Computed values

crystal & symmetry & system & functional & result & expt. \\
\hline
Sr2TeBr2 & R-3m & - & HSE06+D3 & lattice constant a 4.647 Å; lattice constant c 30.22 Å; density 4.078 g/cm³; mean distance to the nearest neighbour 3.119 Å & - \\
ordered MoReS$_{1.5}$Te$_{2.5}$ & #156 & - & rVV10 & lattice constant a 3.467 Å; lattice constant c 26.76 Å; density 7.741 g/cm³; mean distance to the nearest neighbour 2.626 Å & - \\
Pt$_{2}$HfSe$_{5}$Te & #156 & under biaxial strain of -1.5% in the (0001) plane & r2SCAN+rVV10 & lattice constant a 3.702 Å; lattice constant c 17.58 Å; density 8.683 g/cm³; mean distance to the nearest neighbour 2.575 Å; shortest distance from Hf to its first shell of neighbours 2.636 Å; longest distance from Hf to its first shell of neighbours 2.858 Å & - \\
Ta-Ir-Al compound TaIr$_{3}$Al$_{2}$ & #123 & P = 20 GPa & r²SCAN & lattice constant a 2.856 Å; lattice constant c 9.790 Å; density 16.88 g/cm³; mean distance to the nearest neighbour 2.558 Å; shortest distance from Al to its first shell of neighbours 2.516 Å; longest distance from Al to its first shell of neighbours 2.527 Å & - \\
Sr$_{4}$PBiS & #107 & P = 2 GPa & HSE06 & lattice constant a 5.328 Å; lattice constant c 16.53 Å; density 4.406 g/cm³; mean distance to the nearest neighbour 2.889 Å; shortest distance from S to its first shell of neighbours 2.675 Å; longest distance from S to its first shell of neighbours 3.012 Å & - \\
hexagonal RuZrP & - & under biaxial strain of -0.5% in the (11$\bar{2}$0) plane & r²SCAN & lattice constant a 6.432 Å; lattice constant c 3.787 Å; density 8.161 g/cm³; mean distance to the nearest neighbour 2.537 Å; shortest distance from Ru to its first shell of neighbours 2.458 Å; longest distance from Ru to its first shell of neighbours 3.011 Å & unstrained RuZrP (P-62m): a = 6.459, c = 3.778 Å (powder X-ray diffraction) \\
Ag-Cu compound Ag$_{9}$Cu & #12 & [001] axis strained uniaxially by +1% & r²SCAN & lattice constant a 20.11 Å; lattice constant b 2.869 Å; lattice constant c 5.889 Å; density 10.22 g/cm³; mean distance to the nearest neighbour 2.813 Å; shortest distance from Ag to its first shell of neighbours 2.763 Å & - \\
aluminum selenide Al$_{2}$Se$_{3}$ & #33 & - & r²SCAN & lattice constant a 6.564 Å; lattice constant b 11.02 Å; lattice constant c 12.19 Å; density 4.385 g/cm³; mean distance to the nearest neighbour 2.411 Å; shortest distance from Se to its first shell of neighbours 2.357 Å & Al2Se3 (defect wurtzite, P63mc): density = 3.91 g/cm³ \\